Computed values

With r2SCAN meta-GGA, we obtain for KBiTe2 in R-3m a volume of 37 Å³ per atom.
Calculations on C1 La1 N2 O2 Y1 in No. 156 with HISS+SOC (remark: without LO-TO splitting) yield a top optical phonon of 2196 cm⁻¹.
Calculations on Ga5AlAs2Sb4 in P3m1 with HSE06 hybrid DFT yield a calculated smallest direct gap of 0.221 eV, a shear modulus (Hill average) of 36.76 GPa, a Young's modulus (Hill average) of 91.06 GPa, an elastic constant C11 of 111.2 GPa, an elastic constant C12 of 33.68 GPa and an elastic constant C13 of 27.52 GPa.
Calculations on Bi1 Br1 Se1 in No. 11 (+1.12% [010]/[100] shear strain) with B3LYP yield a calculated smallest direct gap of 2.673 eV. When Bi1 Br1 Se1 (Pnma) is measured, the smallest direct gap is 1.54 eV (film, room-temperature photoluminescence peak).
Calculations on Si6 Ta1 V1 Zr1 in No. 3 with BLYP yield a volume of 16 Å³ per atom.
With r2SCAN+SOC, we obtain for F5 Ga1 Na2 in No. 123 a volume of 14 Å³ per atom.
Calculations on A15 Cr3Ge (-3% equibiaxial strain in (111)) with CHGNet 0.3.0 (machine-learned potential) yield a volume of 12 Å³ per atom.
With HSE06 hybrid DFT, we obtain for Zn2GeSiSb4 in I-4 an energy of formation of -0.1 eV per atom.
Calculations on MoAl4 in I4/m with SevenNet-0 (machine-learned potential) (remark: doubtful: it relaxed to a cell whose proportions differ from the given one's by over 8%) yield a volume of 15 Å³ per atom.
Calculations on ZrFeRhGa in F-43m (at 12 GPa) with HSE06 hybrid DFT yield a calculated smallest direct gap of 0.877 eV.
Calculations on Ga3 In2 P4 Sb1 in No. 160 (+0.8% equibiaxial strain in (0001)) with HSE06 hybrid DFT yield a calculated band gap of 0.3 eV.
With HSEsol+SOC, we obtain for Al2 Mg6 N1 in No. 225 (using the Mg6In2N cell parameters) a density of states within about 0.2 eV of the Fermi level of 0.396 states/eV per atom.
With GGA-PBEsol, we obtain for Ag1 Al1 In4 Se8 in No. 111 (remark: doubtful) a hole mass (harmonic mean over directions) of 0.942 m_e.
With r2SCAN meta-GGA, we obtain for CoPt3Si8 in Cmmm an electron-phonon coupling constant λ of 0.234 and an electrons' mean free path at 300 K of 19.69 nm.
Calculations on Al2 N3 Sc1 in No. 187 (+0.75% [1-100] uniaxial strain) with r2SCAN meta-GGA yield a volume of 11 Å³ per atom.
With DD-r2SCANH, we obtain for La2 Mg1 O6 Si1 in No. 148 a calculated band gap of 6.4 eV.
With PET-OMat-S (machine-learned potential), we obtain for Rb3AuI2 in I4/mmm a volume of 50 Å³ per atom.
With DD-RSH-CAM, we obtain for H4 Sn1 in No. 15 (external pressure of 3 GPa) a calculated smallest direct gap of 6.707 eV.
Calculations on Bi1 La1 Ni1 in No. 216 with PBEsol+DMFT yield a largest lasting moment of a d shell in the paramagnet of 0.013 μB and a largest instantaneous moment of a d shell of 0.956 μB.
Calculations on Cu2 Ge1 Se3 Te1 Zn1 in No. 8 (using the Cu2CdGeSe3Te cell parameters) with PET-OMat-S (machine-learned potential) yield a lowest optical phonon at the zone centre (negative if imaginary) of 59.35 cm⁻¹.
Calculations on Au1 Bi1 Ca1 in No. 216 with SCAN yield a density of states within about 0.2 eV of the Fermi level of 0.105 states/eV per atom.
Calculations on Sc2MgZn in P4/mmm with GGA-PBEsol yield a resistivity times mean free path, ρλ (in the basal plane) of 19.52 10⁻¹⁶ Ω m², a resistivity times mean free path, ρλ (along c) of 10.81 10⁻¹⁶ Ω m², a Poisson's ratio (Hill average) of 0.272, a longitudinal speed of sound in a polycrystal of 5.350 km/s, a transverse speed of sound in a polycrystal of 2.995 km/s and an elastic Debye temperature of 363.2 K.
Calculations on LaIrCoO6 in P312 with MACE-MPA-0 (machine-learned potential) yield a shear modulus (Hill average) of 37.45 GPa, a Young's modulus (Hill average) of 101.5 GPa, an elastic constant C11 of 172.1 GPa, an elastic constant C12 of 93.51 GPa, an elastic constant C13 of 90.17 GPa and an elastic constant C33 of 164.1 GPa.
With PET-OMat-S (machine-learned potential), we obtain for Be3 Hg1 S2 Se2 in No. 25 a bulk modulus of 71 GPa.